Crystal & Symmetry & System & Theory & Remark & Result & measured \\
\hline
NbSnS$_4$ (niobium tin sulfide) & P2/m & 2D form, 1 layer thick & MACE-MPA-0 (machine-learned potential) & doubtful: it includes the strain energy of another functional's geometry & formation energy -0.61 eV per atom & - \\
Ga2S2Te & I41md & neutral Te vacancy, 40-atom cell, from the pure elements & r2SCAN meta-GGA & - & E$_f$ 2.44 eV & - \\
ZrTiO$_4$ (zirconium titanium oxide) & C2/m & (100) slab, 6.1 Å slab & DFT-LDA & doubtful: it includes the strain energy of another functional's geometry & γ$_{surf}$ 0.68 J/m^2 & - \\
Al$_8$As$_3$PSb$_4$ & R3m & - & rSCAN & - & directionally averaged hole effective mass (harmonic mean) 0.227 mₑ & - \\
Sn$_2$GeSi$_3$N$_8$ & Pm & - & PBE+D3 & doubtful: it includes the strain energy of another functional's geometry & formation energy -0.37 eV per atom & - \\
intermetallic TiNb$_2$TaAl$_8$ & Cm & - & PET-OMAD-S (machine-learned potential) & - & G$_{VRH}$ 69.61 GPa; VRH Young's modulus 176.0 GPa; highest zone-center phonon frequency of the computed cell 391.0 cm⁻¹; Ti$_3$TaAl$_8$–Nb$_3$TaAl$_8$ mixing energy (Cm endmembers as reference) -3.851 meV/atom & - \\
intermetallic CoFe & R$\bar{3}$m & (11$\bar{2}$0) slab, 3.8 Å slab & EAM (force field) & - & γ$_{surf}$ 2.04 J/m^2 & - \\
C54-TiSi$_2$ & - & (001) slab, 8.5 Å slab & GGA-PBE & - & work function φ 3.71 eV & TiSi2 (Fddd): work function 3.95 eV \\
Hg$_2$Cd$_2$SeTe$_3$ & P3m1 & (11$\bar{2}$0) slab, 6.8 Å slab & GGA-PBEsol & - & conduction band minimum below the vacuum level 4.08 eV & - \\
2H-SnS2 & P-3m1 & sheet, 1 layer & MACE-MPA-0 (machine-learned potential) & doubtful: it includes the strain energy of another functional's geometry & formation energy -0.38 eV per atom & - \\
LaLuO$_3$ (lanthanum lutetium oxide) & P3m1 & (11$\bar{2}$0) slab, 7.5 Å slab & LAK & - & conduction band minimum below the vacuum level 1.21 eV & - \\
Mg$_3$P$_2$ (magnesium phosphide) & P$\bar{3}$m1 & (11$\bar{2}$0) slab, 12.4 Å slab & LAK & - & conduction band minimum below the vacuum level 2.90 eV & - \\
bcc Mo & - & (311) slab, 4.7 Å slab & GGA-PBEsol & - & mean NN distance 2.434 Å; vertical distance between the film's topmost and bottommost nuclei 3.742 Å; separation of the closest pair of atoms 2.315 Å & - \\
HfZrO4 & Pc & (010) surface, 10.6 Å film & RPBE & - & calculated direct band gap 4.060 eV & - \\
TiZrHfGeO$_8$ & P2 & - & GGA-PBEsol & - & aggregate shear-wave velocity V$_S$ 2.976 km/s; Debye temperature Θ$_D$ from the average sound velocity 431.1 K & - \\
tetradymite-type Bi$_2$Se$_2$Te & - & - & PBE+D3(BJ) & - & lattice parameter a 4.227 Å; cell parameter along the c axis 28.90 Å; volumetric mass density 7.838 g cm⁻³; mean NN distance 2.946 Å; average layer spacing d$_{avg}$ 9.634 Å & a = 4.218, c = 29.24 Å (tetradymite type), density 7.94 g/cm³ (skippenite, calculated from X-ray cell) \\
GeSiO$_4$ & P2$_1$/c & (001) slab, 4.7 Å slab & rigid-ion Morse (force field) & - & γ$_{surf}$ 1.69 J/m^2 & - \\
In$_2$SeS & P6$_3$mc & - & PET-OMat-S+D3(BJ) (machine-learned potential) & - & G$_{VRH}$ 15.50 GPa; VRH Young's modulus 40.07 GPa; elastic tensor component C$_{11}$ 71.55 GPa; elastic tensor component C$_{12}$ 28.06 GPa; elastic tensor component C$_{13}$ 16.31 GPa; elastic tensor component C$_{33}$ 40.46 GPa & - \\
intermetallic TiAg$_3$ & Imm2 & - & PET-MAD-S 1.6 (machine-learned potential) & doubtful: the cell and its end members may not have kept one structure & alloy formation energy referenced to the P63/mmc phases of titanium and silver 140.1 meV/atom & - \\
delafossite LaCuO2 & R-3m & - & HSE06 hybrid DFT & - & calculated direct band gap 4.194 eV & - \\
ScInAl2O6 & R3 & neutral Sc vacancy, 40-atom cell, from the pure elements & GGA-PBE & doubtful: it includes the strain energy of another functional's geometry & E$_f$ 12.65 eV & - \\
ZrHfS$_3$Se & P3m1 & - & r²SCAN+D3(BJ) & - & lattice parameter a 3.673 Å; cell parameter along the c axis 11.89 Å & - \\
BaSr2Ti3O9 & P4/mmm & neutral O interstitial, 30-atom cell & PW91 & - & calculated largest eigenvalue gap in the neighborhood of the Fermi level 1.486 eV; calculated energy of the lowest unoccupied state relative to the highest occupied state 1.486 eV & - \\
Zr & Fm-3m & - & GGA-PBE & - & V/N 23.2 Å³ per atom & Zr (Im-3m): volume 23.72 Å³/atom (diffraction) \\
PtPdSi (platinum palladium silicide) & I$\bar{4}$m2 & Pd-site Co, 1 out of 8 & GGA-PBEsol & - & substitutional energy 0.37 eV & - \\
orthorhombic Mo$_2$C & - & (010) slab, 12.1 Å slab & GGA-PBE & - & γ$_{surf}$ 2.99 J/m^2 & - \\
ThSiO$_4$ & I4$_1$/amd & - & r2SCAN meta-GGA & - & elastic tensor component C$_{44}$ 63.92 GPa; Poisson's ratio (Voigt–Reuss–Hill average) 0.347; longitudinal sound velocity v$_l$ (polycrystalline) 6.226 km/s; aggregate shear-wave velocity V$_S$ 3.014 km/s; Debye temperature Θ$_D$ from the average sound velocity 423.7 K & - \\
Hf3TiC2N2 & P4mm & - & GGA-PBE & - & lowest zone-center optical phonon frequency (negative if imaginary) 107.3 cm⁻¹ & - \\
Sn$_2$SSe & P2$_1$/m & 2D form, 1 layer thick & LAK & doubtful: it includes the strain energy of another functional's geometry & formation energy -0.38 eV per atom & - \\
AlGaAsSb & P3m1 & - & HSE06 hybrid DFT & - & calculated largest eigenvalue gap in the neighborhood of the Fermi level 1.096 eV; calculated energy of the lowest unoccupied state relative to the highest occupied state 1.096 eV & - \\
ZrSnS$_4$ (zirconium tin sulfide) & Imma & (110) slab, 5.1 Å slab & HSE06@PBE & - & calculated direct band gap 1.922 eV & - \\
MnP-type RhGe & - & (100) slab, 5.7 Å slab & GGA-PBEsol & - & mean NN distance 2.426 Å; vertical distance between the film's topmost and bottommost nuclei 4.839 Å; separation of the closest pair of atoms 2.417 Å & - \\